Calculated properties

Task: estimate the r²SCAN result for rhombohedral Hf2TiCr2N5 (R-3m, No. 166).
Answer: lattice constant a 3.095 Å and lattice constant c 36.87 Å

Q: What does PET-OMat-S (machine-learned potential) give for Pt10GeSi4 (C2/m)?
A: The energy of formation is -0.65 eV per atom.

Task: estimate the HSE06 result for a 2D form of CdAg2P2S6.
Answer: electron affinity 3.65 eV

Q: What does SevenNet-0 (machine-learned potential) give for trigonal TiTa2Ba3O9 (P-3m1, No. 164)?
A: The volume is 13.9 Å³ per atom.

Q: What does r²SCAN give for Y4ScAlO9 (P21/c)?
A: The shear modulus (Hill average) is 58.88 GPa, the Young's modulus (Hill average) is 153.0 GPa, the highest zone-centre vibration of the computed cell is 838.0 cm⁻¹, the energy of mixing from Y4Al2O9 and Y4Sc2O9 in the P21/c structure is 19.23 meV/atom, the Poisson's ratio (Hill average) is 0.299 and the longitudinal speed of sound in a polycrystal is 6.777 km/s.

Q: What does PBEsol give for ZnHg3V4O14 (C2)?
A: The median energy of the optical transitions is 5.194 eV.

Q: What does r²SCAN give for a P-on-Ge substitution (site 1 of 5) in rhombohedral Ge13Si (R3, No. 146) (7.69% P-doped)?
A: The lattice constant a is 10.57 Å, the lattice constant c is 9.832 Å, the mean distance from the doped site to its 4 nearest neighbours is 2.405 Å and the change in volume per atom is 0.212 %.

Task: estimate the PBEsol result for tetragonal AgNiMg2 (P4/mmm, No. 123).
Answer: elastic constant C13 75.58 GPa, elastic constant C33 92.04 GPa, elastic constant C44 64.68 GPa, Poisson's ratio (Hill average) 0.321, longitudinal speed of sound in a polycrystal 4.733 km/s and transverse speed of sound in a polycrystal 2.428 km/s

Q: What does r²SCAN give for rhombohedral CsICl6 (R-3m, No. 166)?
A: The lattice constant a is 10.06 Å and the lattice constant c is 9.008 Å.

Q: What does HSEsol give for L12 AgPt3?
A: The density of states within about 0.4 eV of the Fermi level is 0.676 states/eV per atom.

Task: estimate the r²SCAN+rVV10 result for a neutral Al vacancy (4-fold site) in tetragonal Al4La (I4/mmm, No. 139) (periodic cell with 25 atoms).
Answer: density of states within about 0.4 eV of the Fermi level 0.437 states/eV per atom

Q: What does mBEEF give for an Ag-on-Cu substitution (6-fold site) in η-carbide-type Cu3Ti3O (sublattice concentration 1/12) (remark: doubtful: it includes the strain energy of another functional's geometry)?
A: The substitution energy is 0.58 eV.

Task: estimate the BLYP result for a Ru-on-Sn substitution in stannite SnHgCu2Te4 (sublattice concentration 1/4) (remark: doubtful).
Answer: net spin moment of the cell 0.184 μB and largest spin moment on one atom 0.057 μB

Q: What does r²SCAN-L give for a neutral C vacancy (site 3 of 3) in monoclinic TiHf7C8 (C2/m, No. 12) (32-atom cell, chemical potentials of the pure elements) (remark: doubtful: it includes the strain energy of another functional's geometry)?
A: The defect formation energy is 1.75 eV.

Task: estimate the MGGAC result for tetragonal Mo6WNb (P4/mmm, No. 123).
Answer: density of states within about 0.4 eV of the Fermi level 0.485 states/eV per atom

Task: estimate the PBEsol result for a Ru-on-W substitution in scheelite-type barium tungstate (I4_1/a, No. 88) (sublattice concentration 1/4).
Answer: net spin moment of the cell 2 μB and largest spin moment on one atom 0.863 μB

Q: What does PBEsol give for monoclinic In3ZnEu2 (Cm, No. 8)?
A: The energy of formation is -0.49 eV per atom.

Q: What does PBEsol give for Be2SeTe (I-42d)?
A: The onset of strong absorption (10 per μm) is 3.868 eV, the reflectance at 589 nm is 24.15 %, the refractive index at 589 nm is 2.932, the extinction coefficient at 589 nm is 0.000, the refractive index at 193 nm is 2.104 and the extinction coefficient at 193 nm is 3.038.

Task: estimate the HSE06 result for a N-on-Si substitution in tetragonal OsBeSi (I4mm, No. 107) (sublattice concentration 1/9).
Answer: computed widest gap near the Fermi level 0.679 eV and computed gap between filled and empty levels 0.000 eV

Task: estimate the HSE06+D3(BJ) result for Zr2SnTiTe8 (C2/m).
Answer: computed band gap 0.00 eV

Task: estimate the LDA result for trigonal Al3Zn2 (P-3m1, No. 164).
Answer: density of states within about 0.4 eV of the Fermi level 0.362 states/eV per atom

Q: What does HISS give for the (010) surface of Pb2SnS3 (Pmmn) (18.6 Å film)?
A: The ionization potential is 4.65 eV.

Task: estimate the SevenNet-0 (machine-learned potential) result for tetragonal NbTiCN (I4_1md, No. 109).
Answer: elastic constant C44 97.73 GPa, Poisson's ratio (Hill average) 0.287, longitudinal speed of sound in a polycrystal 8.380 km/s, transverse speed of sound in a polycrystal 4.583 km/s and elastic Debye temperature 692.6 K
As measured, NbTiCN (alloy, Fm-3m) has a Poisson's ratio of 0.22 (sound velocity).

Task: estimate the HSE06 result for a film, in (110) orientation, of CrTa3 (thickness: approx. 9 Å).
Answer: computed band gap 0.00 eV